Computed values

Within MACE-MPA-0 (machine-learned potential), orthorhombic HfV3N4 (Pmm2) is found to have an atomic volume of 9.4 Å3/atom. Within HSEsol, tetragonal Ga5P3Sb2 (I-4m2) is found to have a calculated energy band gap of 1.14 eV. Within SOGGA, CuCdGaS3 (Cm) is found to have a calculated lowest direct band-gap energy E_dir of 0.297 eV. hexagonal Hf5ZrO6 (P-6) (+1.5% shear strain between [1-100] and [0001]) was studied in HISS (remark: doubtful), where its calculated energy band gap equals 0.30 eV. Within LDA, rhombohedral LiSc2NbO6 (R3) (+1.5% biaxial strain in the (0001) plane) is found to have a strain-induced change in total energy of 4.923 meV per atom and an average of the two in-plane principal stresses (tension taken as positive) of 4.705 GPa. K3Ta2NbO9 (P-3m1) was studied in MVS, where its calculated energy band gap equals 2.51 eV. tetragonal SrLa2Ag (P4mm) was studied in SG4 (remark: without LO-TO splitting), where its highest-frequency Γ mode without LO–TO splitting equals 110 cm-1. Within PBEsol, tetragonal BaMgGa (P4/nmm) is found to have an atomic volume of 29.4 Å3/atom. Within PET-OMat-S (machine-learned potential), trigonal Ga2AlPAs2 (P3m1) is found to have an atomic volume of 22.7 Å3/atom. tetragonal La2Pd2PBiO2 (P4mm) (at 5 GPa) was studied in HSE06, where its calculated energy band gap equals 0.00 eV. cubic perovskite CsMgCl3 (Pm-3m) was studied in BEEF-vdW, where its lowest optical phonon frequency at Γ (imaginary shown as negative) equals 73.46 cm-1. As measured, Mg2SiO4 (Fd-3m) has a highest zone-centre phonon of 834 cm⁻¹ (Raman). Within PBEsol, tetragonal Mg2SiO4 (I-42d) (remark: without LO-TO splitting) is found to have a highest-frequency Γ mode without LO–TO splitting of 930 cm-1. As measured, SiO2 (phase not stated) has a size of the birefringence of 0.009. As measured, SiO2 (quartz, P3121) has a refractive index of 1.544 (at 589 nm, birefringent). Within r2SCAN, hexagonal SiO2 (P6_322) is found to have a lowest optical phonon frequency at Γ (imaginary shown as negative) of -25.83 cm-1, a long-wavelength index of refraction (isotropic average) of 1.445 and a ne − no of 0.004. Within r2SCAN, cubic FrCsAgGaCl6 (F-43m) is found to have an atomic volume of 27.4 Å3/atom. Within r2SCAN, cubic MgSr2Zn (Fm-3m) (on the lattice of MgLa2Zn) is found to have an electron-phonon resistivity at 300 K of 29.2 μΩ·cm. Within r2SCAN, tetragonal NiAu4Ag (P4/mmm) (+4.5% shear strain between [100] and [001]) is found to have a lowest optical phonon frequency at Γ (imaginary shown as negative) of 42.18 cm-1.